Formula & Symmetry & Case & Theory & Result & lab value \\
\hline
Mg2Zn3S2Se3 & R3m & - & DFT (r2SCAN) & softest optical mode frequency at q = 0 (negative if unstable) 34.59 cm-1 & - \\
Ba2YZrO6 & C2/m & -1.2% biaxial strain in the (001) plane & DFT (PBEsol) & softest optical mode frequency at q = 0 (negative if unstable) 68.75 cm-1 & - \\
GaInPSb & I212121 & - & DFT (PBEsol) & softest optical mode frequency at q = 0 (negative if unstable) 54.24 cm-1 & - \\
Cu2S & Pn-3m & - & DFT (PBEsol) & softest optical mode frequency at q = 0 (negative if unstable) -40.43 cm-1 & - \\
TiNi4Cu & F-43m & on the lattice of ScNi4Cu & DFT (r2SCAN) & softest optical mode frequency at q = 0 (negative if unstable) 85.68 cm-1 & - \\
CsTiO6Cl & P312 & - & DFT (PBEsol) & softest optical mode frequency at q = 0 (negative if unstable) 17.22 cm-1; ε_∞ (isotropic average) 3.996; n_∞ (orientational average) 1.999 & - \\
AgFeO2 & I-42d & - & HISS & softest optical mode frequency at q = 0 (negative if unstable) 59.24 cm-1 & - \\
Rb3CdH5 & I4/mcm & - & DFT (r2SCAN) & softest optical mode frequency at q = 0 (negative if unstable) 38.30 cm-1; ε_∞ (isotropic average) 2.905; n_∞ (orientational average) 1.704; optical birefringence (extraordinary minus ordinary) 0.023 & - \\
MgPb3S4 & C2/m & - & LC-ωPBE & softest optical mode frequency at q = 0 (negative if unstable) 47.01 cm-1 & - \\
HfTi2C3 & P-3m1 & - & PET-MAD-S 1.6 (machine-learned potential) & softest optical mode frequency at q = 0 (negative if unstable) 117.5 cm-1 & - \\
L10 VIr & - & - & PET-MAD-S 1.6 (machine-learned potential) & softest optical mode frequency at q = 0 (negative if unstable) 167.9 cm-1 & - \\
2-MnP4 & - & +2% biaxial strain in the (010) plane & DFT (r2SCAN) & softest optical mode frequency at q = 0 (negative if unstable) 173.2 cm-1 & - \\
InGaS2Se & Cmc21 & -1.5% uniaxial strain along [010] & HSE06+D3(BJ) & softest optical mode frequency at q = 0 (negative if unstable) 43.52 cm-1 & - \\
Zr3Co & Cmcm & +2.25% shear strain between [010] and [001] & DFT (r2SCAN) & softest optical mode frequency at q = 0 (negative if unstable) 66.51 cm-1 & - \\
Be2Zn3Se4Te & R3m & -3% biaxial strain in the (11-20) plane & SevenNet-0+D3(BJ) (machine-learned potential) & softest optical mode frequency at q = 0 (negative if unstable) 34.71 cm-1 & - \\
LaMg6In2 & P4/mmm & on the lattice of SrMg6In2 & hybrid DFT (HSE06) & softest optical mode frequency at q = 0 (negative if unstable) 56.67 cm-1 & - \\
VMo & P4/nmm & - & MACE-MPA-0 (machine-learned potential) & softest optical mode frequency at q = 0 (negative if unstable) 157.1 cm-1 & - \\
Sr4Se3Te & I4/mmm & - & PET-MAD-S 1.6 (machine-learned potential) & softest optical mode frequency at q = 0 (negative if unstable) 59.58 cm-1 & - \\
Y2Se3 & Fddd & on the lattice of Y2S3 & hybrid DFT (HSE06) & softest optical mode frequency at q = 0 (negative if unstable) 44.13 cm-1 & - \\
YBiO4 & C2/c & - & DFT (r2SCAN) & softest optical mode frequency at q = 0 (negative if unstable) 96.95 cm-1 & - \\
AlZn3GaSe6 & R3m & - & r²SCAN+D3(BJ) & softest optical mode frequency at q = 0 (negative if unstable) 28.43 cm-1 & - \\
GeO2 & Pbca & - & DFT (r2SCAN) & softest optical mode frequency at q = 0 (negative if unstable) 130.8 cm-1; ε_∞ (isotropic average) 3.935; n_∞ (orientational average) 1.984 & GeO2 (P42/mnm): electronic permittivity 4.1 (in the basal plane); GeO2 (amorphous): refractive index 1.608 (at 589 nm, 293 K) \\
CsAg2Cl2I & P21/m & - & DFT (PBEsol) & softest optical mode frequency at q = 0 (negative if unstable) 22.61 cm-1; ε_∞ (isotropic average) 3.690; n_∞ (orientational average) 1.921 & - \\
Sc6WO12 & R-3 & on the lattice of Ti6WO12 & MACE-MPA-0 (machine-learned potential) & softest optical mode frequency at q = 0 (negative if unstable) 150.5 cm-1 & - \\